Computed values

RhNiAgIn3 (Amm2) | BEEF-vdW | cell volume per atom 18.1 Å³/atom
WAl8 (I4/mmm), +1% isotropic strain within the (001) plane | EAM (force field) (remark: doubtful: it relaxed to a cell whose proportions differ from the given one's by over 8%) | cell volume per atom 16.8 Å³/atom
InBiSb2S3Te3 (Pm) | SevenNet-0+D3(BJ) (machine-learned potential) | cell volume per atom 27.9 Å³/atom
CaRhO6Br (P312), -2.4% isotropic strain within the (0001) plane | HSE | cell volume per atom 11.8 Å³/atom
YNiCuZn (R3m), uniaxially strained by -2% along [11-20] | SOGGA11 | cell volume per atom 18.4 Å³/atom
ordered MnGaAl0.5In0.5 (Pmm2), Pmm2-ordered, unlike-pair fraction 100% | GGA-PBEsol | cell volume per atom 16.6 Å³/atom
Sc4AsS4 (C2/m), +4.5% uniaxial strain along [100] | r²SCAN+D3(BJ)-ATM | cell volume per atom 20.6 Å³/atom
ordered Ge0.75Sn0.25C (Pm) | GGA-PBEsol | cell volume per atom 14.0 Å³/atom
V8CrMo3 (C2/m), +0.5% isotropic strain within the (100) plane | GGA-PBEsol | cell volume per atom 13.4 Å³/atom
C3Si3N8 (P-6) | r²SCAN | cell volume per atom 8.2 Å³/atom
Pd3Zn (Fm-3m) | MS2 | cell volume per atom 14.3 Å³/atom
K3Zn2F7 (I4/mmm) | GGA-PBEsol | cell volume per atom 14.5 Å³/atom [experiment: volume 14.60 Å³/atom (diffraction)]
UCo2Ni2Sn (Imm2), +2.4% isotropic strain within the (100) plane | PET-OMat-S (machine-learned potential) | cell volume per atom 14.6 Å³/atom
Ta5Nb2 (I4/mmm), -1.5% biaxial strain in the (001) plane | GGA-PBEsol | cell volume per atom 17.4 Å³/atom
ordered Hf3Al0.5Ga0.5N (Amm2), uniaxially strained by +0.8% along [001] | PET-OMat-S (machine-learned potential) | cell volume per atom 16.7 Å³/atom
LiLa2O3H (Immm) | PET-OMat-S (machine-learned potential) | cell volume per atom 12.5 Å³/atom
LuZrSbO6 (P312) | GGA-PBEsol | cell volume per atom 12.9 Å³/atom
Ti4CoNi3 (Cm), Cm-ordered, unlike-pair fraction 50% | r²SCAN | cell volume per atom 13.3 Å³/atom
TiTa3B4 (Pmm2), +2.4% uniaxial strain along [001] | r²SCAN | cell volume per atom 11.2 Å³/atom
CoPd2IrGe8 (C2) | GGA-PBEsol | cell volume per atom 16.1 Å³/atom
CsPrCdSe3 (Cmcm), -1% isotropic strain within the (001) plane | GGA-PBEsol | cell volume per atom 31.4 Å³/atom [experiment: unstrained CsPrCdSe3 (Cmcm): volume 32.43 Å³/atom (153 K, diffraction)]
MnFe2Pb3 (Cmmm) | r²SCAN+rVV10 | cell volume per atom 20.9 Å³/atom
ordered In0.6Al0.4P0.6As0.4 (R3m), -3.6% isotropic strain within the (0001) plane | r²SCAN | cell volume per atom 23.3 Å³/atom
Rh6CoPt (Cmmm) | HSE03 (remark: doubtful) | cell volume per atom 13.7 Å³/atom
FeRu3Al12 (Amm2), -2.25% isotropic strain within the (001) plane | SG4 | cell volume per atom 16.1 Å³/atom
CoPtNi2Si4 (I4mm) | r²SCAN | cell volume per atom 12.0 Å³/atom
GeCl3F3Si (C2/m), under 1 GPa | rVV10 | cell volume per atom 21.2 Å³/atom
IrCu2Al4 (Cmmm) | GGA-PBEsol | cell volume per atom 14.3 Å³/atom
CaAg2GeS4 (I-42m) | GGA-PBEsol | cell volume per atom 20.8 Å³/atom
VCo4Ga3 (Cmcm), under 5 GPa | SevenNet-0 (machine-learned potential) | cell volume per atom 11.7 Å³/atom
BaCaCuZn4Ge3 (P-4m2), +3% isotropic strain within the (001) plane | HSE | cell volume per atom 20.8 Å³/atom
Ca2CdCuO4 (Cmmm) | GGA-PBEsol | cell volume per atom 12.8 Å³/atom